Calculated properties

With HSE06, we obtain for CdZn2In2O6 in R3m (-3% biaxial strain in the (11-20) plane) a lattice parameter c of 41.88 Å, a density ρ of 6.546 g cm⁻³, a mean nearest-neighbour (NN) spacing of 2.016 Å, a shortest O–neighbor distance in the first coordination shell of 1.914 Å, a maximum first-shell O–neighbour separation r_max of 2.161 Å and a relative change in the (112̄0) interplanar spacing of 3.545 %.

Calculations on Sc₂S in P4/nmm (ε_biax = +1.5% in the (100) plane) with r²SCAN yield a lattice parameter c of 9.312 Å, a density ρ of 3.231 g cm⁻³, a mean nearest-neighbour (NN) spacing of 2.559 Å, a shortest Sc–neighbor distance in the first coordination shell of 2.551 Å, a maximum first-shell Sc–neighbour separation r_max of 2.598 Å and a relative change in the (100) interplanar spacing of -1.121 %.

Calculations on tetragonal KN₃ (-2% [100] uniaxial strain) with r²SCAN yield a lattice parameter c of 7.056 Å, a density ρ of 2.081 g cm⁻³, a mean nearest-neighbour (NN) spacing of 1.612 Å, a shortest N–neighbor distance in the first coordination shell of 1.176 Å, a maximum first-shell N–neighbour separation r_max of 1.176 Å and a mean transverse strain ε_trans of 0.603 %. Experiment gives unstrained KN3 (I4/mcm) a = 6.106, c = 7.07 Å. Experiment gives unstrained KN3 (body-centred tetragonal, I4/mcm) a density of 2.04 g/cm³.

With r²SCAN, we obtain for Co₂LuLaSi₂ in Imma (-1.2% [100] uniaxial strain) (remark: doubtful: two programs disagree under PBEsol) a lattice parameter c of 15.12 Å and a mean transverse strain ε_trans of 0.373 %.

Calculations on ordered MgS₀.₅Se₀.₅ in P4̄m2 (ε_biax = +0.5% in the (100) plane) with r²SCAN yield a lattice parameter c of 5.816 Å, a density ρ of 2.710 g cm⁻³, a mean nearest-neighbour (NN) spacing of 2.492 Å, a shortest S–neighbor distance in the first coordination shell of 2.469 Å, a maximum first-shell S–neighbour separation r_max of 2.474 Å and a relative change in the (100) interplanar spacing of -0.432 %.

With PBEsol, we obtain for VPbO2 in R-3m (+2% uniaxial strain along [11-20]) a lattice parameter c of 20.67 Å, a density ρ of 8.451 g cm⁻³, a mean nearest-neighbour (NN) spacing of 2.128 Å, a shortest Pb–neighbor distance in the first coordination shell of 2.488 Å, a maximum first-shell Pb–neighbour separation r_max of 2.488 Å and a mean transverse strain ε_trans of -0.924 %.

Calculations on stannite ZnCu₂GeSe₄ (-3.6% [100] uniaxial strain) with r²SCAN yield a lattice parameter c of 11.35 Å, a density ρ of 5.591 g cm⁻³, a mean nearest-neighbour (NN) spacing of 2.400 Å, a shortest Se–neighbor distance in the first coordination shell of 2.387 Å, a maximum first-shell Se–neighbour separation r_max of 2.466 Å and a mean transverse strain ε_trans of 1.384 %. Experimentally, unstrained ZnCu2GeSe4 (stannite, I-42m) has a = 5.622, c = 11.06 Å (300 K) and a density of 5.48 g/cm³ (pycnometry).

Calculations on AuPd₂V in P4/mmm (+0.75% [100] uniaxial strain) with r²SCAN yield a lattice parameter c of 7.864 Å, a density ρ of 12.66 g cm⁻³, a mean nearest-neighbour (NN) spacing of 2.674 Å, a shortest Au–neighbor distance in the first coordination shell of 2.761 Å, a maximum first-shell Au–neighbour separation r_max of 2.913 Å and a mean transverse strain ε_trans of -0.232 %.

With HSE06, we obtain for NaClF in I4/mmm (remark: doubtful: two programs disagree under PBEsol) a lattice parameter c of 18.80 Å.

Calculations on GeTeH₂ in Cm with r2SCAN+rVV10 (remark: doubtful: two programs disagree under rev-vdW-DF2) yield a lattice parameter c of 7.836 Å.

With r²SCAN, we obtain for α-Ti in P6₃/mmc (ε_biax = -1.2% in the (101̄0) plane) a lattice parameter c of 4.579 Å, a density ρ of 4.657 g cm⁻³, a mean nearest-neighbour (NN) spacing of 2.835 Å, a shortest Ti–neighbor distance in the first coordination shell of 2.835 Å, a maximum first-shell Ti–neighbour separation r_max of 2.951 Å and a relative change in the (101̄0) interplanar spacing of 1.071 %. When unstrained Ti (A3 (hcp), P63/mmc) is measured, a = 2.95, c = 4.688 Å. When unstrained Ti (P63/mmc) is measured, the density is 4.5 g/cm³ (298 K).

Calculations on TiSiC₂ in P4̄m2 (+0.8% [100] uniaxial strain) with r²SCAN yield a lattice parameter c of 4.603 Å, a density ρ of 3.516 g cm⁻³, a mean nearest-neighbour (NN) spacing of 1.943 Å, a shortest C–neighbor distance in the first coordination shell of 1.912 Å, a maximum first-shell C–neighbour separation r_max of 2.033 Å and a mean transverse strain ε_trans of -0.178 %.

Calculations on MoVF₆ in R3̄ (+2.25% [112̄0] uniaxial strain) with HSE06 yield a lattice parameter c of 13.67 Å, a density ρ of 3.784 g cm⁻³, a mean nearest-neighbour (NN) spacing of 1.954 Å, a shortest F–neighbor distance in the first coordination shell of 1.939 Å, a maximum first-shell F–neighbour separation r_max of 2.049 Å and a mean transverse strain ε_trans of -0.201 %.

With r²SCAN, we obtain for CdNaPO₄ in I4̄ (ε_biax = +3% in the (100) plane) a lattice parameter c of 7.854 Å, a density ρ of 3.461 g cm⁻³, a mean nearest-neighbour (NN) spacing of 1.746 Å, a shortest Na–neighbor distance in the first coordination shell of 2.307 Å, a maximum first-shell Na–neighbour separation r_max of 2.339 Å and a relative change in the (100) interplanar spacing of -3.389 %.

Calculations on ZrIn₂F₆ in C2/m (+1% [100] uniaxial strain) with r²SCAN (remark: doubtful: the cell may not be fully relaxed) yield a lattice parameter c of 7.092 Å, a density ρ of 4.109 g cm⁻³ and a mean transverse strain ε_trans of -0.038 %.

Calculations on LiH₃N₃C₃O₃Cl in R3m with r²SCAN (remark: doubtful: two programs disagree under PBEsol) yield a lattice parameter c of 9.474 Å. When it is measured, a = 7.708, c = 9.448 Å (298 K, diffraction).

With HSE06, we obtain for Sn₂ZrGeO₈ in I4̄ (remark: doubtful: two programs disagree under PBEsol) a lattice parameter c of 10.51 Å.

Calculations on MgHf2Pt2 in Immm with r²SCAN (remark: doubtful: two programs disagree under PBEsol) yield a lattice parameter c of 7.713 Å.

Calculations on AlS in R3̄m with r2SCAN+rVV10 (remark: doubtful: two programs disagree under rev-vdW-DF2) yield a lattice parameter c of 23.73 Å.

With r2SCAN+D3(BJ), we obtain for Li₃PO₄ in P3̄m1 (remark: doubtful: two programs disagree under rVV10) a lattice parameter c of 4.931 Å.

With PBEsol, we obtain for HgSnSrO₂Cl₂ in Cm (remark: doubtful) a lattice parameter c of 7.735 Å and an average of the 3 shortest interatomic distances from the Sr site of 2.523 Å.

With r²SCAN, we obtain for Mo₈W in I4/mmm (ε_biax = +2.4% in the (100) plane) a lattice parameter c of 3.229 Å, a density ρ of 10.84 g cm⁻³, a mean nearest-neighbour (NN) spacing of 2.761 Å, a shortest W–neighbor distance in the first coordination shell of 2.761 Å, a maximum first-shell W–neighbour separation r_max of 2.761 Å and a relative change in the (100) interplanar spacing of -1.457 %.

With HSE06, we obtain for rhombohedral KIO₃ in R3m (remark: doubtful: two programs disagree under PBEsol) a lattice parameter c of 8.084 Å.

Calculations on ZnAgLiGeTe₄ in I4̄ with r²SCAN (remark: doubtful: two programs disagree under PBEsol) yield a lattice parameter c of 12.96 Å.